First-principles data

Calculations on CaHfAu10 (P6/mmm) with PET-OMat-S (machine-learned potential) yield a volume of 20.5 Å³/atom. With RPBE+D3, we obtain for rhombohedral indium oxide a volume of 13.4 Å³/atom. When In2O3 (R-3c) is measured, the volume is 12.61 Å³/atom (diffraction). With rVV10, we obtain for iron diantimonide (Pnnm) (initial space group Pnn2) a volume of 20.8 Å³/atom. When it is measured, the volume is 20.32 Å³/atom (diffraction). With rev-vdW-DF2, we obtain for H2NiO2 (P3m1) (remark: not the ground state) a volume of 8.1 Å³/atom. Measurements on H2NiO2 (P-3m1) find a volume of 7.80 Å³/atom (293 K, diffraction). With LDA, we obtain for CoNi2Si6 (P-3m1) a volume of 12.4 Å³/atom. With r2SCAN+D3(BJ)-ATM, we obtain for perovskite KMgF3 (Pm-3m) a volume of 12.5 Å³/atom. In experiments on it, the volume is 12.67 Å³/atom (diffraction). With GGA-PBE, we obtain for KScHf2Se6 (Amm2) a volume of 28.7 Å³/atom. With LDA, we obtain for wurtzite GaAs (P63mc) a volume of 22.1 Å³/atom. Measurements on GaAs (F-43m) find a volume of 22.59 Å³/atom (diffraction). With EAM (force field), we obtain for PtPdAu6 (P4/mmm) a volume of 16.4 Å³/atom. Calculations on rocksalt zinc sulfide with GGA-PBE yield a volume of 16.7 Å³/atom. In the lab, ZnS (10-layer polytype, P63mc) shows a volume of 19.76 Å³/atom (diffraction). With GGA-PBEsol, we obtain for potassium sodium niobate (R3m) a volume of 12.6 Å³/atom. With PET-OMAD-S (machine-learned potential), we obtain for Nb2CSi (Pmmn) a volume of 13.9 Å³/atom. Calculations on Y2GeSiO7 (Cm) (+2% biaxial strain in the (001) plane) with GGA-PBEsol yield a volume of 13.7 Å³/atom. Calculations on Co3ZnSi5 (P3m1) (+1.2% biaxial strain in the (0001) plane) with GFN1-xTB (tight binding) yield a volume of 14.2 Å³/atom. With rev-vdW-DF2, we obtain for TaSnPt2S8 (P2/m) a volume of 20.2 Å³/atom. Calculations on HfZr2TiSe8 (Amm2) with vdW-DF yield a volume of 29.0 Å³/atom. Calculations on NbMoRuCo (Pmmm) (-0.5% isotropic strain within the (100) plane) with LDA yield a volume of 13.7 Å³/atom. Calculations on K3TaO8 (I-42m) with LDA yield a volume of 13.8 Å³/atom. Calculations on HfZr2Cr (Pmmm) (-2% isotropic strain within the (010) plane) with MACE-MPA-0 (machine-learned potential) yield a volume of 20.3 Å³/atom. With GGA-PBE, we obtain for ScH2F (P4/mmm) a volume of 15.4 Å³/atom. Calculations on antimony trisulfide (R-3m) with PBE+D3(BJ) yield a volume of 23.6 Å³/atom. Experimentally, Sb2S3 (Pnma) has a volume of 24.30 Å³/atom (diffraction). With PET-OMAD-S+D3(BJ) (machine-learned potential), we obtain for alpha-HGaO2 (Pnma) a volume of 8.0 Å³/atom. Experimentally, HGaO2 (Pnma) has a volume of 8.21 Å³/atom (303 K, diffraction). With GGA-PBEsol, we obtain for HfZrSi2O8 (Pmm2) a volume of 11.2 Å³/atom. Calculations on 14H-silicon carbide (P3m1) with GGA-PBEsol yield a volume of 10.4 Å³/atom. As measured, it has a volume of 10.35 Å³/atom (diffraction). Calculations on In4GaP5 (R3m) with GGA-PBE yield a volume of 25.3 Å³/atom. With LDA, we obtain for Sr2HfPbO6 (I4/m) a volume of 13.6 Å³/atom. Calculations on In2Cd3SnO8 (Cm) with GGA-PBEsol yield a volume of 14.3 Å³/atom. With PBE+U, we obtain for Ba2LuCr3O8 (P4/mmm) a volume of 13.0 Å³/atom. Calculations on In2GaAlAs4 (Cm) with PET-OMat-S (machine-learned potential) yield a volume of 26.5 Å³/atom. Calculations on Cs4Au6S5 (P31m) with GGA-PBEsol yield a volume of 32.2 Å³/atom. In experiments on it, the volume is 32.04 Å³/atom (diffraction). With GGA-PBEsol, we obtain for InAlAs2 (Pmn2_1) a volume of 25.4 Å³/atom. With GGA-PBEsol, we obtain for LaInGa (P-6m2) a volume of 25.7 Å³/atom.